First-principles data

* B2 iron rhodium: DFT-PBE density of states within about 0.4 eV of the Fermi level 1.002 states/eV per atom, spin polarisation near the Fermi level -54.65 %, largest spin moment on one atom 3.104 μB [experimental value: ordered moment 3 μB (CsCl structure, for Fe, neutron scattering)]